Computed values

Calculations on MoNb2N3 (Cm) with r2SCAN yield a density ρ of 8.465 g/cm3, a mean nearest-neighbour (NN) spacing of 2.201 Å, a length of lattice vector a of 7.632 Å, a b of 2.928 Å, a c of 5.815 Å and a conventional-cell β of 102.2 degrees.
With HSE06, we obtain for ZnNaCsO2 (C2/c, no. 15) a density ρ of 5.033 g/cm3, a mean nearest-neighbour (NN) spacing of 2.272 Å, a length of lattice vector a of 6.569 Å, a b of 10.37 Å, a c of 5.628 Å and a conventional-cell β of 119.3 degrees.
Calculations on InCsS2 (C2/c, no. 15) with r2SCAN yield a density ρ of 3.661 g/cm3, a mean nearest-neighbour (NN) spacing of 2.771 Å, a b of 11.91 Å, a c of 6.479 Å, a conventional-cell β of 117.6 degrees and an average nearest-neighbor distance at the 4-coordinate In site of 2.484 Å.
With r2SCAN, we obtain for Ga4AlAsBi4 (R3m) a density ρ of 6.693 g/cm3, a mean nearest-neighbour (NN) spacing of 2.658 Å, a length of lattice vector a of 4.403 Å, a c of 53.95 Å and an average nearest-neighbor distance at the 4-coordinate Bi site of 2.725 Å.
Calculations on RbNa2P (Fm-3m) with r2SCAN yield a density ρ of 2.745 g/cm3, a mean nearest-neighbour (NN) spacing of 3.172 Å, a length of lattice vector a of 7.325 Å and an average nearest-neighbor distance at the 8-coordinate Na site of 3.172 Å.
With r2SCAN, we obtain for AlGaMgSeSTe2 (P1, no. 1) a density ρ of 4.086 g/cm3, a mean nearest-neighbour (NN) spacing of 2.426 Å, a length of lattice vector a of 5.921 Å, a b of 5.995 Å, a c of 6.850 Å and an average nearest-neighbor distance around Se (CN = 3) of 2.481 Å.
Calculations on Pd3Nb3Ti3Zr2Hf (Cmm2, no. 35) with r2SCAN yield a density ρ of 8.570 g/cm3, a mean nearest-neighbour (NN) spacing of 2.810 Å, a length of lattice vector a of 4.636 Å, a b of 13.91 Å, a c of 6.626 Å and an average nearest-neighbor distance around Hf (CN = 14) of 3.061 Å.
Calculations on AuWSe4 (P2/m, no. 10) with r2SCAN yield a density ρ of 8.014 g/cm3, a mean nearest-neighbour (NN) spacing of 2.517 Å, a length of lattice vector a of 5.550 Å, a b of 3.517 Å, a c of 7.396 Å and a conventional-cell β of 90.75 degrees.
With r2SCAN, we obtain for ZnNi2Pd (P4/mmm, no. 123) a density ρ of 9.775 g/cm3, a mean nearest-neighbour (NN) spacing of 2.551 Å, a length of lattice vector a of 3.607 Å, a c of 3.775 Å and an average nearest-neighbor distance at the 12-coordinate Zn site of 2.591 Å.
Calculations on AlCuIrMg (F-43m, no. 216) with r2SCAN yield a density ρ of 9.170 g/cm3, a mean nearest-neighbour (NN) spacing of 2.623 Å, a length of lattice vector a of 6.059 Å and an average nearest-neighbor distance at the 8-coordinate Cu site of 2.623 Å.
With HSE06, we obtain for BaSe2 (barium diselenide) (C2/c, no. 15) a density ρ of 4.857 g/cm3, a mean nearest-neighbour (NN) spacing of 2.695 Å, a length of lattice vector a of 9.774 Å, a b of 4.977 Å, a c of 9.394 Å and a conventional-cell β of 117.9 degrees. When it is measured, the density is 4.94 g/cm³ (ThC2 type, X-ray diffraction) and a = 9.82, b = 4.929, c = 9.335 Å (powder, Guinier X-ray diffraction, on the paper's own axes).
Calculations on ScPt2Pd (P4/mmm) with r2SCAN yield a density ρ of 14.30 g/cm3, a mean nearest-neighbour (NN) spacing of 2.806 Å and an average nearest-neighbor distance around Sc (CN = 12) of 2.812 Å.
Calculations on NaNCO (R-3, no. 148) with r2SCAN yield a density ρ of 1.517 g/cm3, a mean nearest-neighbour (NN) spacing of 1.493 Å, a length of lattice vector a of 16.16 Å, a c of 5.665 Å and an average nearest-neighbor distance at the 2-coordinate Na site of 2.384 Å.
With r2SCAN, we obtain for MgSr4O5 (I4/mmm, no. 139) a density ρ of 4.742 g/cm3, a mean nearest-neighbour (NN) spacing of 2.346 Å, a length of lattice vector a of 3.582 Å, a c of 24.83 Å and an average nearest-neighbor distance at the 6-coordinate Mg site of 2.403 Å.
With HSE06, we obtain for Cs2B2ZrO6 (R-3m, no. 166) a density ρ of 4.290 g/cm3, a mean nearest-neighbour (NN) spacing of 1.737 Å, a length of lattice vector a of 5.356 Å, a c of 22.18 Å and an average nearest-neighbor distance at the 9-coordinate Cs site of 3.123 Å.
With r2SCAN, we obtain for CuSn (Cmcm, no. 63) a density ρ of 8.299 g/cm3, a mean nearest-neighbour (NN) spacing of 2.572 Å, a length of lattice vector a of 3.840 Å, a b of 9.279 Å, a c of 4.093 Å and a min. NN distance for Sn of 2.657 Å.